With WC, we obtain for Ti2Se (#194) (-3.6% (0001) biaxial strain) a theoretical band gap of 0.00 eV. Calculations on ordered In0.8Ga0.2As (#44) (-2% strain applied along the [100] axis) with r2SCAN meta-GGA (remark: without LO-TO splitting) yield a highest zone-center phonon frequency of 248 cm-1. As measured, unstrained In0.8Ga0.2As (alloy, F-43m) has a highest zone-centre phonon of 250 cm⁻¹ (far-infrared reflectivity). Calculations on MgPtCuGa (#216) with PBEsol+SOC yield a formation energy of -0.44 eV/atom. With HSE06 hybrid DFT, we obtain for CdHgZn4Te6 (#156) a lattice constant a of 4.431 Å, a lattice constant c of 21.95 Å, a density of 5.962 g/cm³ and a mean distance to the nearest neighbour of 2.702 Å. With r2SCAN meta-GGA, we obtain for Ta2Nb3W (#166) (remark: without LO-TO splitting) a highest zone-center phonon frequency of 358 cm-1. Calculations on Au2InPd2Sb (P-4m2) with HSE06 hybrid DFT yield a formation energy of -0.25 eV/atom. Calculations on HfAgGa (#187) (fixed HfAgSi cell) with PBEsol+SOC yield a density of states within about 0.2 eV of the Fermi level of 0.498 states/eV per atom and a mean Fermi velocity of 5.018 10⁵ m/s. With DFT (PBEsol), we obtain for Ga3AlN3P (#156) a density of states within about 0.2 eV of the Fermi level of 0.059 states/eV per atom, a shear modulus (Hill average) of 79.16 GPa, a Young's modulus (Hill average) of 201.2 GPa, an elastic constant C11 of 257.8 GPa, an elastic constant C12 of 92.40 GPa and an elastic constant C13 of 79.64 GPa. Calculations on A-type Y2O3 (P-3m1) (+0.75% uniaxial strain along [1-100]) with DFT (PBEsol) yield a volume of 13.3 Å³/atom. When unstrained Y2O3 (Ia-3) is measured, the volume is 14.87 Å³/atom (diffraction). With DFT-LDA, we obtain for Nb2Al (#140) a theoretical band gap of 0.00 eV. As measured, Nb2Al (phase not stated) has a band gap of 0 eV (metallic, no gap). With DFT (PBEsol), we obtain for ordered ZnSn0.5Si0.5As2 (#82) a theoretical band gap of 0.50 eV. With PET-MAD-S 1.6 (machine-learned potential), we obtain for AlB2 (aluminium diboride) (#191) a volume of 8.4 Å³/atom. With r2SCAN meta-GGA, we obtain for Zn2Ga3ScO8 (R-3m) (on the lattice of Zn2Ga3AlO8) a mean distance to the nearest neighbour of 1.946 Å and a mean distance from the Sc site to its 6 nearest neighbours of 2.046 Å. Calculations on Al6P3SbAs2 (#8) with r2SCAN+D3(BJ)-ATM yield a hole mass (harmonic mean over directions) of 0.359 m_e. Calculations on ordered GaP0.6As0.2Sb0.2 (#160) with MACE-MPA-0 (machine-learned potential) yield a bulk modulus of 68 GPa. Calculations on LaRuGeN (#129) with TM yield a density of states within about 0.2 eV of the Fermi level of 0.432 states/eV per atom. With MN12-SX, we obtain for CsBiS2 (#160) a theoretical band gap of 2.00 eV. Experimentally, CsBiS2 (γ) has a band gap of 1.1 eV. With HSE06 hybrid DFT, we obtain for CaZrO3 (calcium zirconium trioxide) (#148) a lowest optical phonon at the zone centre (negative if imaginary) of 161.9 cm⁻¹. Calculations on SrPtZnAl2 (#107) with DFT (PBEsol) yield an elastic constant C33 of 116.8 GPa, an elastic constant C44 of 42.77 GPa, a Drude plasma energy (mean over directions) of 5.438 eV, a Drude plasma energy (in the basal plane) of 5.861 eV, a Drude plasma energy (along c) of 4.475 eV and a resistivity times mean free path, ρλ (mean over directions) of 11.35 10⁻¹⁶ Ω m². With DFT (PBEsol), we obtain for SrRh2Sb2 (#154) a formation energy of -0.58 eV/atom. With r2SCAN meta-GGA, we obtain for BaMgAl3 (#119) (+2% strain along the [100] axis, no transverse cell relaxation) (remark: without LO-TO splitting) a highest zone-center phonon frequency of 303 cm-1. With DFT (PBEsol), we obtain for Y2O2Se (yttrium oxyselenide) (#164) (-3% strain applied along the [11-20] axis) a lowest optical phonon at the zone centre (negative if imaginary) of 137.9 cm⁻¹, a mean lattice thermal conductivity at 300 K of 15.86 W/(m K), a lattice thermal conductivity across the c axis at 300 K of 16.72 W/(m K), a lattice thermal conductivity along the c axis at 300 K of 14.14 W/(m K) and a mean lattice thermal conductivity at 300 K with a single isotope of each element of 16.56 W/(m K). Calculations on MgAgZn2 (#119) with DFT (PBEsol) yield an elastic constant C13 of 75.06 GPa, an elastic constant C33 of 85.07 GPa, an elastic constant C44 of 37.03 GPa, a Drude plasma energy (mean over directions) of 7.383 eV, a Drude plasma energy (in the basal plane) of 7.661 eV and a Drude plasma energy (along c) of 6.792 eV. Calculations on LaAuAlSi2 (#107) with DFT (PBEsol) yield a bulk modulus of 103 GPa.